{"formula": "MnIrO₄", "sg": "Cmmm", "xc": "r²SCAN+rVV10", "volume [Å³ per atom]": 10.0}
{"formula": "Zn₃Ga", "sg": "Pm3̄m", "xc": "r2SCAN", "volume [Å³ per atom]": 15.1}
{"formula": "IrP₂", "sg": "P2₁/c", "xc": "r²SCAN+rVV10", "volume [Å³ per atom]": 15.2}
{"formula": "ThNi₂Si₂", "sg": "I4/mmm", "observed": "volume = 15.87 Å³/atom (diffraction)", "xc": "r2SCAN", "volume [Å³ per atom]": 15.8}
{"formula": "Cu₄Te₃S", "sg": "Pmn2₁", "xc": "HSE06", "volume [Å³ per atom]": 23.3}
{"formula": "Ho2NiIn", "sg": "Cmcm", "xc": "r2SCAN", "volume [Å³ per atom]": 23.1}
{"formula": "LiSrBi", "sg": "Pnma", "xc": "r2SCAN", "volume [Å³ per atom]": 29.0}
{"formula": "AgCdInSe₃", "sg": "C222₁", "xc": "r²SCAN+rVV10", "volume [Å³ per atom]": 27.9}
{"formula": "SrAg₂GeS₄", "sg": "I222", "xc": "r²SCAN+rVV10", "volume [Å³ per atom]": 22.2}
{"formula": "Pr3Pd6Sb5", "sg": "Pmmn", "xc": "r2SCAN", "volume [Å³ per atom]": 22.1}
{"formula": "Sr₃Ru₂O₇", "sg": "Cmc2₁", "observed": "Sr3Ru2O7 (I4/mmm): volume = 12.96 Å³/atom (diffraction)", "xc": "r2SCAN", "volume [Å³ per atom]": 13.1}
{"formula": "TiV₂O₄", "sg": "Fd3̄m", "xc": "r²SCANh", "volume [Å³ per atom]": 10.9}